1. intermetallic Hf3Nb5Ru4 (space group I4/mmm, no. 139), +1% strain applied along the [001] axis: HSE06 average volume per atom 17.3 Å³ per atom
2. indium aluminum phosphide (In3AlP4) (space group P3m1, no. 156): HSE06 computed band gap 1.88 eV [expt.: In3AlP4 (alloy, P63mc): band gap 2.05 eV (nanostructure, 300 K, cathodoluminescence)]
3. Sb2Ga2PAs3 (space group Pmm2, no. 25): PBEsol+D3(BJ) electronic density of states near the Fermi level (within about 0.2 eV) 0.502 states/eV per atom
4. aluminum tin oxide (Al2SnO5) (space group Cmcm, no. 63): PET-MAD-S 1.6+D3(BJ) (machine-learned potential) (remark: without LO-TO splitting) highest optical phonon frequency at Γ 881 cm⁻¹
5. intermetallic Ba2SrLa3Ca6 (space group I4mm, no. 107): r2SCAN lowest zone-center optical phonon frequency (negative if imaginary) 44.29 cm⁻¹
6. Ga3BN2P2 (space group P-4m2, no. 115): PBEsol G_VRH 91.80 GPa, VRH-averaged elastic modulus E 227.6 GPa, elastic stiffness constant C11 288.1 GPa, elastic stiffness constant C12 45.96 GPa, elastic stiffness constant C13 104.3 GPa
7. intermetallic BaMgAl3 (space group I-4m2, no. 119), +1% strain applied along the [100] axis: r2SCAN c-axis lattice parameter 11.75 Å, crystal density 3.178 g/cc, mean NN distance 2.908 Å, minimum first-shell coordination distance d_min of Ba 3.545 Å, distance from Ba to its farthest first-shell neighbor 3.758 Å, average transverse strain -0.224 %
8. intermetallic V3Cu (space group Pm-3n, no. 223): r2SCAN+rVV10 electronic density of states near the Fermi level (within about 0.2 eV) 1.155 states/eV per atom, electron spin polarization in an energy window around EF 35.53 %, largest on-site spin moment 0.413 μ_B
9. intermetallic ScAg2In4 (space group P4/mmm, no. 123): PET-MAD-S 1.6 (machine-learned potential) G_VRH 23.01 GPa, VRH-averaged elastic modulus E 61.32 GPa, elastic stiffness constant C11 95.52 GPa, elastic stiffness constant C12 33.76 GPa, elastic stiffness constant C13 51.40 GPa, elastic stiffness constant C33 85.18 GPa
10. BiSbS2Te (space group Cm, no. 8): GAM hole effective mass mh* harmonically averaged over directions 0.464 m₀
11. beta-ZrSi (space group Cmcm, no. 63): PET-OMat-S (machine-learned potential) (remark: without LO-TO splitting) highest optical phonon frequency at Γ 385 cm⁻¹
12. ZrHf2SSe5 (space group Cm, no. 8), biaxial ε∥ = -2%, (001) plane: HSE06+D3 computed band gap 0.87 eV
13. HfTiMnAu (space group P4mm): HSE06 electronic density of states near the Fermi level (within about 0.2 eV) 0.577 states/eV per atom, mean Fermi velocity ⟨vF⟩ 3.779 10⁵ m/s
14. ScSbO4 (space group I4_1/a, no. 88): MACE-MPA-0 (machine-learned potential) (remark: without LO-TO splitting) highest optical phonon frequency at Γ 708 cm⁻¹
15. NbMnRuIr (space group F-43m), +0.5% biaxial strain in the (111) plane: PET-OMat-S (machine-learned potential) strain energy Es 1.063 meV atom⁻¹, mean biaxial stress (tension positive) 2.196 GPa
16. L12 Rh3Ta, -2.4% strain applied along the [001] axis: HISS+SOC electronic density of states near the Fermi level (within about 0.2 eV) 0.292 states/eV per atom, mean Fermi velocity ⟨vF⟩ 7.457 10⁵ m/s, strain energy Es 8.832 meV atom⁻¹, stress along the uniaxial loading direction (positive for tension) -8.547 GPa
17. Ni2LaPO (space group Cmcm, no. 63): LDA computed band gap 0.00 eV
18. ScAlN2 (space group P4/mmm), -1.2% biaxial strain in the (001) plane: SCAN average volume per atom 9.9 Å³ per atom
19. NaBrF2 (space group P63/mmc), at 12 GPa: PET-OMAD-S (machine-learned potential) lowest zone-center optical phonon frequency (negative if imaginary) -83.17 cm⁻¹
20. Hf6Ga2C (space group P4/mmm): MACE-MPA-0 (machine-learned potential) lowest zone-center optical phonon frequency (negative if imaginary) 62.82 cm⁻¹
21. Ge7S2Se2Te3 (space group C2/m, no. 12): HSE06 (remark: doubtful) electron effective mass 0.25 m₀
22. KNaTiWN4 (space group I-4): HSE06 average volume per atom 16.1 Å³ per atom
23. MnMgC2O6 (space group R-3, no. 148), under biaxial strain of -1.5% in the (10-10) plane, other dimensions fixed: HSE06 mean NN distance 1.445 Å, minimum first-shell coordination distance d_min of Mn 2.177 Å, distance from Mn to its farthest first-shell neighbor 2.200 Å
24. cubic Laves phase Cr2Nb: r2SCAN+rVV10 average volume per atom 13.7 Å³ per atom [expt.: volume 14.13 Å³/atom (diffraction)]
25. potassium rubidium fluoride (K3RbF8) (space group Immm, no. 71): r2SCAN mean K–neighbor distance (10 nearest neighbors) 2.768 Å
26. intermetallic HfNiCuAl (space group F-43m, no. 216): MACE-MPA-0 (machine-learned potential) polycrystalline longitudinal sound velocity 4.800 km/s, transverse acoustic velocity vT in polycrystalline form 2.294 km/s, Debye temperature ΘD from the average sound velocity 315.1 K
27. intermetallic Ti4MoIr3 (space group I4/mmm, no. 139): PET-OMat-S (machine-learned potential) elastic stiffness constant C44 90.05 GPa, polycrystalline Poisson's ratio ν (Hill average) 0.322, polycrystalline longitudinal sound velocity 5.221 km/s, transverse acoustic velocity vT in polycrystalline form 2.678 km/s, Debye temperature ΘD from the average sound velocity 360.9 K
28. scandium gallium aluminum nitride (ScGaAlN3) (space group I4mm, no. 107): PET-OMat-S (machine-learned potential) G_VRH 142.3 GPa, VRH-averaged elastic modulus E 348.2 GPa, elastic stiffness constant C11 419.1 GPa, elastic stiffness constant C12 39.73 GPa, elastic stiffness constant C13 157.2 GPa, elastic stiffness constant C33 345.4 GPa
29. rubidium copper selenide (RbCuSe) (space group P6_3/mmc, no. 194): r2SCAN average volume per atom 26.1 Å³ per atom
30. manganese hafnium chloride (MnHfCl6) (space group R-3, no. 148): PBEsol average volume per atom 23.5 Å³ per atom
31. tantalum vanadium nitride (Ta2VN3) (space group P-62c, no. 190): LAK average volume per atom 11.0 Å³ per atom
32. lithium scandium nickel silicide (LiScNiSi) (space group F-43m, no. 216), under biaxial strain of +2.4% in the (001) plane, other dimensions fixed: PBEsol lowest zone-center optical phonon frequency (negative if imaginary) 193.5 cm⁻¹